Simulation summary

With DFT (PBEsol), we obtain for a Mn-for-Ni substitution in CoNiB₂ (cobalt nickel boride) (space group C2/m, no. 12) (1 out of 6) (remark: doubtful: the average over energy may be far from the value at the Fermi level itself, and can even change the other way) a density of states within about 0.4 eV of the Fermi level of 0.443 states/eV per atom.
Calculations on Ge₃C (space group P6̄m2, no. 187) with LAK yield a density of states within about 0.4 eV of the Fermi level of 0.099 states/eV per atom.
With DFT (PBE), we obtain for a Hf-for-Nb substitution in Ta₂NbSi₆ (tantalum niobium silicide) (space group C222, no. 21) (1 out of 4) a density of states within about 0.4 eV of the Fermi level of 0.305 states/eV per atom.
Calculations on a neutral In vacancy (4-fold site) in In2AlNSb2 (space group P3m1) (24-atom cell) with DFT (PBEsol) yield a density of states within about 0.4 eV of the Fermi level of 0.303 states/eV per atom.
Calculations on intermetallic PdHf₂ (space group Fm3̄m, no. 225) with r2SCAN+D3(BJ) yield a density of states within about 0.4 eV of the Fermi level of 1.209 states/eV per atom.
With DFT-LDA, we obtain for SiPb (space group P6₃mc, no. 186) a density of states within about 0.4 eV of the Fermi level of 0.083 states/eV per atom.
Calculations on PtPdGeSi (space group Pmc2₁, no. 26) with r2SCAN meta-GGA yield a density of states within about 0.4 eV of the Fermi level of 0.267 states/eV per atom.
Calculations on a Cl-for-S substitution in TiSSe (space group P3̄m1, no. 164) (1 out of 8) with rev-vdW-DF2 (remark: doubtful) yield a density of states within about 0.4 eV of the Fermi level of 0.453 states/eV per atom.
With DFT (PBEsol), we obtain for Ni substituting for Rh in Li4RhH4 (space group I4/m) (1 in 4) a density of states within about 0.4 eV of the Fermi level of 0.143 states/eV per atom.
Calculations on a P-for-Te substitution in TaMoSe₃Te (space group P3m1, no. 156) (1 out of 4) with rSCAN yield a density of states within about 0.4 eV of the Fermi level of 0.399 states/eV per atom.
Calculations on the neutral Ge vacancy in Si₃CGe₂ (space group I4̄m2, no. 119) (30-atom supercell) with vdW-DF-cx (remark: doubtful) yield a density of states within about 0.4 eV of the Fermi level of 0.065 states/eV per atom.
Calculations on Ag₃Sb (silver antimonide) (space group Pmmn, no. 59) with revPBE+D3(BJ) yield a density of states within about 0.4 eV of the Fermi level of 0.252 states/eV per atom.
Calculations on a Sb-for-Te substitution in TiSeTe (space group P6̄m2, no. 187) (1 out of 8) with DFT-LDA yield a density of states within about 0.4 eV of the Fermi level of 0.724 states/eV per atom.
With DFT (PBEsol), we obtain for a neutral As-on-Al antisite in In₃AlAsSb₃ (space group R3m, no. 160) (32-atom supercell) a density of states within about 0.4 eV of the Fermi level of 0.483 states/eV per atom.
With DFT (PBEsol), we obtain for Hf₂Ti₆CN₇ (space group I4/mmm, no. 139) a density of states within about 0.4 eV of the Fermi level of 0.374 states/eV per atom.
With PBE+D3(BJ), we obtain for the neutral Hf vacancy in HfNbS₄ (hafnium niobium sulfide) (space group P3̄m1, no. 164) (24-atom supercell) a density of states within about 0.4 eV of the Fermi level of 0.650 states/eV per atom.
Calculations on a Sc-for-Zr substitution in C15 ZrW₂ (12.5% Sc doping) with revTPSS yield a density of states within about 0.4 eV of the Fermi level of 0.537 states/eV per atom.
With DFT-LDA, we obtain for intermetallic Zr₂VRe₃ (space group P6₃/mmc, no. 194) a density of states within about 0.4 eV of the Fermi level of 0.863 states/eV per atom.
With DFT (PBE), we obtain for intermetallic MnFe₂Pt₄Ni₅ (space group P4mm, no. 99) a density of states within about 0.4 eV of the Fermi level of 0.855 states/eV per atom, a spin polarisation near the Fermi level of -33.46 % and a largest spin moment on one atom of 3.364 μB.
With rev-vdW-DF2, we obtain for TaMoSSe₃ (space group P3m1, no. 156) ((0001) biaxial strain, ε_∥ = +1%) (remark: doubtful) a density of states within about 0.4 eV of the Fermi level of 0.389 states/eV per atom.
Calculations on a S-for-N substitution (site 2 of 4) in MoWN₂ (molybdenum tungsten nitride) (space group P3m1, no. 156) (1 out of 16) with r2SCAN+D3(BJ)-ATM yield a density of states within about 0.4 eV of the Fermi level of 0.390 states/eV per atom.
With SCAN, we obtain for TiInO3 (space group R3c) a density of states within about 0.4 eV of the Fermi level of 0.417 states/eV per atom.
Calculations on intermetallic SrCa (space group P4/mmm, no. 123) with DFT (PBEsol) yield a density of states within about 0.4 eV of the Fermi level of 1.249 states/eV per atom.
Calculations on B2 iron rhodium (space group Pm3̄m, no. 221) with DFT (PBE) yield a density of states within about 0.4 eV of the Fermi level of 1.002 states/eV per atom, a spin polarisation near the Fermi level of -54.65 % and a largest spin moment on one atom of 3.104 μB. In experiments on FeRh (Pm-3m), the ordered moment is 3 μB (CsCl structure, for Fe, neutron scattering).
With BLYP, we obtain for a neutral Sn vacancy in Cu3Sn (space group P63/mmc) (24-atom cell) a density of states within about 0.4 eV of the Fermi level of 0.288 states/eV per atom.
With DFT (PBE), we obtain for a neutral B vacancy in Zn3BN3 (space group P4/mmm) (28-atom cell) a density of states within about 0.4 eV of the Fermi level of 0.278 states/eV per atom.
With PBEsol+D3(BJ), we obtain for an In-for-Sn substitution (next to 2 Pb and 2 Sn) in Sn₂PbSi (tin lead silicide) (space group Pmm2, no. 25) (25% In doping) a density of states within about 0.4 eV of the Fermi level of 0.258 states/eV per atom.
With DFT (PBE), we obtain for half-Heusler MgPtSb (space group F4̄3m, no. 216) a density of states within about 0.4 eV of the Fermi level of 0.398 states/eV per atom.
With DFT-LDA, we obtain for a neutral Li interstitial in CdMg4SeTe4 (space group R-3m) (30-atom cell) a density of states within about 0.4 eV of the Fermi level of 0.070 states/eV per atom.
With optB88-vdW, we obtain for a Cl-for-S substitution in 2H-tantalum(IV) sulfide (space group P6₃/mmc, no. 194) (25% Cl doping) (remark: doubtful) a density of states within about 0.4 eV of the Fermi level of 0.364 states/eV per atom.
Calculations on an O-for-N substitution (site 4 of 4) in Ti₅Nb₂C₃N₄ (space group R3m, no. 160) (25% O doping) with DFT-LDA yield a density of states within about 0.4 eV of the Fermi level of 0.374 states/eV per atom.
With optB88-vdW, we obtain for intermetallic Ti₃MoAl₈ (space group Amm2, no. 38) a density of states within about 0.4 eV of the Fermi level of 0.555 states/eV per atom.